Compound, Symmetry, System, experiment, Method, Result
beta-tin nitride, -, "substitutional carbon on the nitrogen site (C_N) (site 1 of 2), C doping level: 6.25%", -, PBEsol, a 8.898 angstrom; c 3.427 angstrom; mean dopant–neighbour distance over the 3 closest atoms 2.101 angstrom; change in average atomic volume 1.287 %
In3GaP2As2, Pmm2, -, -, PBEsol, a 4.142 angstrom; unit-cell edge length b 4.156 angstrom; c 11.78 angstrom
tantalum pentoxide, C2/m, "substitutional tin on the tantalum site (Sn_Ta), Sn doping level: 25%", -, r2SCAN, a 9.224 angstrom; unit-cell edge length b 6.552 angstrom; c 6.552 angstrom; mean dopant–neighbour distance over the 5 closest atoms 1.996 angstrom; change in average atomic volume 13.65 %
HfSn₃O₈, C2/m, -, -, LDA, a 9.488 angstrom; unit-cell edge length b 6.392 angstrom; c 4.745 angstrom
Si₂CSn, R3m, -, -, PBE, a 3.722 angstrom; c 18.39 angstrom
BaFe₂TiO₆, R3, "substitutional antimony on the titanium site (Sb_Ti), on 1 of 4 sublattice sites", -, PBE, a 5.422 angstrom; c 14.58 angstrom; mean dopant–neighbour distance over the 6 closest atoms 2.047 angstrom; change in average atomic volume 2.025 %
gamma-gallium selenide, -, -, "a = 3.746, c = 23.91 Å (rhombohedral, 298 K, hexagonal axes); GaSe (hexagonal, layered): density = 5.03 g/cm³", PBE+D3(BJ), a 3.773 angstrom; c 23.77 angstrom; crystal density 5.056 g/cc; mean nearest-neighbor separation 2.460 angstrom; mean interlayer distance 7.922 angstrom
Cd5Hg2ZnSe8, P1, -, -, r2SCAN, a 4.297 angstrom; unit-cell edge length b 8.252 angstrom; c 13.39 angstrom
LaRuSi, P4/nmm, "substitutional antimony on the silicon site (Sb_Si), on 1 of 8 sublattice sites", -, r2SCAN, a 4.276 angstrom; c 7.225 angstrom; mean dopant–neighbour distance over the 4 closest atoms 2.667 angstrom; change in average atomic volume 1.922 %
indium oxide, Pbcn, -, "a = 7.929, b = 5.482, c = 5.59 Å (powder, on the paper's own axes)", PBEsol, a 7.977 angstrom; unit-cell edge length b 5.528 angstrom; c 5.615 angstrom
Ge5Si2, P-1, -, -, PBEsol, a 3.971 angstrom; unit-cell edge length b 6.869 angstrom; c 11.89 angstrom
GaAl₄AsSb₄, P1, -, -, r2SCAN, a 4.292 angstrom; unit-cell edge length b 6.066 angstrom; c 11.36 angstrom
InAlO3, R32, -, -, PBE, a 5.238 angstrom; c 13.77 angstrom; crystal density 5.778 g/cc; mean nearest-neighbor separation 1.993 angstrom; average distance from In to its 6 nearest neighbors 2.200 angstrom
BiYO₃, P3m1, -, -, PBE, a 3.761 angstrom; c 6.044 angstrom; crystal density 7.758 g/cc; mean nearest-neighbor separation 2.326 angstrom; separation of the closest pair of atoms 2.274 angstrom
aluminum monoxycarbide, P6̄m2, -, "Al2CO (wurtzite, P63mc): density = 3.09 g/cm³ (X-ray density)", PBEsol, a 3.454 angstrom; c 4.071 angstrom; crystal density 3.237 g/cc; mean nearest-neighbor separation 1.994 angstrom; separation of the closest pair of atoms 1.994 angstrom
Ge₂Si₅, R3m, "substitutional aluminum on the silicon site (Al_Si) (site 4 of 10), on 1 of 30 sublattice sites", -, PBEsol, a 3.902 angstrom; c 66.78 angstrom; mean dopant–neighbour distance over the 4 closest atoms 2.439 angstrom; change in average atomic volume 0.508 %
Al2TaNbO8, Pnc2, -, -, r2SCAN, a 4.761 angstrom; unit-cell edge length b 4.472 angstrom; c 11.30 angstrom
TiMoS2Se2, P-6m2, -, -, PBE+D3(BJ), a 3.293 angstrom; c 12.04 angstrom
Co₃NiSi₈, Pm3̄m, "substitutional copper on the nickel site (Cu_Ni), on 1 of 4 sublattice sites", -, PBE, a 5.378 angstrom; mean dopant–neighbour distance over the 8 closest atoms 2.396 angstrom; change in average atomic volume 0.480 %
Ca₂Mg₃Si, R3̄m, "substitutional antimony on the silicon site (Sb_Si), on 1 of 4 sublattice sites", -, PBE, a 5.946 angstrom; c 14.96 angstrom; mean dopant–neighbour distance over the 6 closest atoms 3.149 angstrom; change in average atomic volume 2.148 %
NbWSe₄, Cm, -, -, r2SCAN+D3(BJ), a 12.92 angstrom; unit-cell edge length b 3.383 angstrom; c 5.857 angstrom; crystal density 7.777 g/cc; mean nearest-neighbor separation 2.542 angstrom; lattice angle β of the conventional cell 98.72 degrees
Pt3ZnO6, Cmmm, -, -, PBE, a 7.183 angstrom; unit-cell edge length b 10.03 angstrom; c 3.212 angstrom
3R-niobium disulfide, -, -, "a = 3.34, c = 17.86 Å, density = 4.4 g/cm³ (rhombohedral, 298 K)", rev-vdW-DF2, a 3.322 angstrom; c 18.06 angstrom; crystal density 4.532 g/cc; mean nearest-neighbor separation 2.476 angstrom; mean interlayer distance 6.019 angstrom
IrCo₃, P6̄m2, -, -, PBEsol, a 2.581 angstrom; c 8.045 angstrom
ThCr₂B₆, Immm, "substitutional fluorine on the boron site (F_B) (site 2 of 2), F doping level: 8.33%", -, r2SCAN, a 3.113 angstrom; unit-cell edge length b 6.677 angstrom; c 8.501 angstrom; mean dopant–neighbour distance over the 3 closest atoms 2.088 angstrom; change in average atomic volume 4.059 %
Be2Cd2HgTe5, Cm, -, -, LDA, a 7.416 angstrom; unit-cell edge length b 4.284 angstrom; c 18.00 angstrom
Ru2Al3, I4/mmm, "Ga substituting for Al (next to 6 Al and 8 Ru), 1 in 15", -, PBE, a 3.104 angstrom; c 14.35 angstrom; mean dopant–neighbour distance over the 14 closest atoms 2.817 angstrom; change in average atomic volume 0.149 %
W2Mo2Ge3Si5, Amm2, -, -, r2SCAN, a 9.195 angstrom; unit-cell edge length b 4.605 angstrom; c 7.953 angstrom
VMoN₂, P3̄m1, "substitutional phosphorus on the nitrogen site (P_N), on 1 of 18 sublattice sites", -, PBEsol, a 2.806 angstrom; c 5.493 angstrom; mean dopant–neighbour distance over the 6 closest atoms 2.252 angstrom; change in average atomic volume 2.871 %
InAl₃O₆, R3, "substitutional tin on the indium site (Sn_In), on 1 of 4 sublattice sites", -, PBEsol, a 4.981 angstrom; c 13.32 angstrom; mean dopant–neighbour distance over the 6 closest atoms 2.220 angstrom; change in average atomic volume 0.649 %
Si₃C₂Ge, Pm, "substitutional arsenic on the germanium site (As_Ge) (site 1 of 2), on 1 of 4 sublattice sites", -, PBE, a 5.991 angstrom; unit-cell edge length b 3.298 angstrom; c 8.188 angstrom; mean dopant–neighbour distance over the 4 closest atoms 2.331 angstrom; change in average atomic volume 0.095 %
CsCl-type TaMo, -, -, -, PBEsol, a 3.197 angstrom